Within SevenNet-l3i5 (machine-learned potential), Al4Zr3C6 (No. 166) is found to have a cell volume per atom of 12.3 Å^3/atom. Measurements on Al4Zr3C6 (R3m) find a volume of 11.97 Å³/atom (diffraction).
Bi2TeI (R-3m) (-0.8% biaxial strain in the (0001) plane) was studied in SevenNet-l3i5+D3(BJ) (machine-learned potential), where its total energy per atom referenced to zero strain equals 0.563 meV/atom and its half-trace of the in-plane stress tensor (compression negative) equals -0.310 GPa.
ZrIrZn5 (No. 123) was studied in r²SCAN, where its cell volume per atom equals 16.6 Å^3/atom.
Within GW (G0W0 from HSE06), GaBrI2 (P-1) (at 4 GPa) is found to have a calculated band gap Eg of 3.41 eV.